Computed values

With PBE+D4, we obtain for a sheet of GaS (R-3m) (2 layers) a theoretical smallest direct gap of 2.087 eV. In the lab, GaS (3-layer polytype, R-3m) shows a band gap of 2.55 eV (film, room-temperature photoluminescence).

With PBE, we obtain for a film with its surfaces parallel to the (11-20) planes of YAlO3 (about 11 Å thick, with S for the outermost O) an electron affinity of 4.14 eV.